DFT results

According to PBEsol against the same mixture, Ti3B2C2 [R-3m] (compare: mixture) has an energy in PBEsol above the mixture of its competing phases of 5 meV per atom. According to r2SCAN, for the best-conducting or the mean polarisation, CaPdIn4 [Cmcm] has an energy of the lowest plasmon for the best-conducting or the mean polarisation of 11.51 eV. At the PBEsol, Reuss's bound at 300 K level, NbNi4Ga4 [P63/mmc, #194] shows a Reuss bulk modulus at 300 K by PBEsol of 154.3 GPa. At the r2SCAN+rVV10 level, K5LaTe8 [I-4, #82] shows a density of 3.92 g/cm³ and a cohesive energy of 3.11 eV/atom. At the HSE06 hybrid DFT level, RbNaSc2O4 [P2/m, #10] shows a theoretical least direct gap of 5.27 eV. According to r2SCAN+rVV10, BeThO3 [P21/m, #11] has a net magnetic moment of 0.0 μB per atom. According to r2SCAN meta-GGA, Sc3SiS2 [Immm, #71] has a resistivity at 300 K of 17 μΩ cm. At the HSE06 hybrid DFT level, Na2HfWO6 [R-3, #148] shows a volume of 12 Å³ per atom. At the r2SCAN+rVV10 level, Ca5MgP4 [Pmn21, #31] shows a formation energy of -1.3 eV per atom. According to HSE06 hybrid DFT, ThFeAsN [P4/nmm, #129] has a theoretical least direct gap of 1.02 eV. According to r2SCAN meta-GGA, PdAu2Zn [P4/mmm, #123] has a volume of 16 Å³ per atom. According to optB86b-vdW, TlSiP [P-3m1, #164] has a formation energy of -0.1 eV per atom. According to HSE06 hybrid DFT, LiI (lithium iodide) [P63mc, #186] has a theoretical least direct gap of 5.47 eV. Experimentally, LiI (P63mc) has an optical gap of 6.12 eV (film, exciton spectrum). At the BEEF-vdW level, BiPaO4 [Pmmn] shows a density of 9.82 g/cm³. At the r2SCAN+rVV10 level, Nb5Ni4P4 [I4/m, #87] shows a formation energy of -0.9 eV per atom. According to r2SCAN meta-GGA, DyRh2Sn [I4/mmm, #139] has a volume of 18 Å³ per atom.